Crystal; Space group; System; expt.; Theory; Remark; Cell volume per atom [Å3/atom]
tetragonal In3P2Sb; I4/mmm; -; -; vdW-DF2; -; 27.9
Au4Zn5; I4/mmm; -; -; PET-OMat-S (machine-learned potential); -; 16.2
triclinic C12H10Cl2ZnN2O4; P-1; uniaxial strain ε = +3% along [100]; -; rVV10; -; 10.6
α-Zn3P2; -; (001) biaxial strain, ε = -1%; unstrained Zn3P2 (P42/nmc): volume 18.59 Å³/atom (diffraction); PBEsol; -; 17.7
beta-Mg2V2O7; -; uniaxial strain ε = -0.5% along [010]; unstrained Mg2V2O7 (P-1): volume 12.13 Å³/atom (diffraction); PBEsol; -; 12.1
tetragonal ordered Cd0.25Hg0.75Te; I-42m; (100) biaxial strain, ε = +2%; -; HSE06; -; 35.8
tetragonal BAs; P42/mnm; -; BAs (F-43m): volume 13.63 Å³/atom (diffraction); r2SCAN; -; 14.5
tetragonal Nb2Pd3Ag; P4mm; -; -; r2SCAN; -; 16.2
monoclinic Mo5CrN6; C2/m; -; -; PBEsol; -; 9.7
cubic Sc4GeTe3; Pm-3m; -; -; MACE-MPA-0 (machine-learned potential); -; 24.4
orthorhombic Ir3Co4; Imm2; -; -; SevenNet-0 (machine-learned potential); not the ground state; 12.7
cubic Cs2RbCrF6; Fm-3m; -; -; MACE-MPA-0 (machine-learned potential); -; 21.0
orthorhombic VCr2InB4; Pmmm; -; -; SevenNet-l3i5 (machine-learned potential); -; 10.0
orthorhombic CuSiO3; Pmma; -; CuSiO3 (R-3): volume 15.50 Å³/atom (diffraction); PET-OMat-S+D3(BJ) (machine-learned potential); not the ground state; 11.6
rhombohedral ordered Mg0.2Cd0.4Hg0.4S; R3m; -; -; HSE06; -; 25.2
tetragonal Zn2InSb2; I4/mmm; (110) biaxial strain, ε = +2.4%; -; PBEsol; -; 24.2
orthorhombic Ta2Mn2Cr3Ru; Pmmm; -; -; MACE-MPA-0 (machine-learned potential); -; 14.1
SrScS2; Imma; C2/m order; -; r2SCAN; -; 22.1
hexagonal TiMoS2Te2; P-6m2; (0001) biaxial strain, ε = +1.5%; -; rev-vdW-DF2; -; 22.1
tetragonal Sn3Ge3Se5Te; P4mm; (001) biaxial strain, ε = -1.6%; -; PBEsol; -; 24.1
tetragonal BaMg2Ni3; P4/mmm; -; -; HSE06; -; 17.5
Ta2MoS4Se2; P3m1; -; -; rev-vdW-DF2; -; 20.3
Nb3MoRu2; P4/mmm; +2% biaxial strain in the (001) plane; -; PBEsol; -; 16.1
orthorhombic Mg5Au3; Cmmm; -; -; PBEsol; -; 18.1
L12 TiAl3; -; (001) biaxial strain, ε = +0.75%; -; MACE-MPA-0 (machine-learned potential); -; 15.7
tetragonal Zr5Mn4Ru; P4/mmm; -; -; SevenNet-0 (machine-learned potential); -; 16.6
rock-salt ZrN; Fm-3m; -; volume 11.99 Å³/atom (diffraction); r2SCAN; -; 12.1
monoclinic Lu2C2N4O; C2/c; (001) biaxial strain, ε = -1.5%; -; PET-OMAD-S (machine-learned potential); -; 10.9
monoclinic NaAgCo2O3; C2/c; -; -; PBE+U; -; 13.0
orthorhombic RhNiCu2Al4; Imma; -; -; r2SCAN; -; 12.7
cubic K2SnI6; Fm-3m; -; -; PBEsol; -; 41.2
C10H22MnN4O16P4; P-1; at 7.5 GPa; C10H22MnN4O16P4 (P-1) at ambient pressure: volume 9.59 Å³/atom (291 K, diffraction); r²SCAN+rVV10; -; 7.6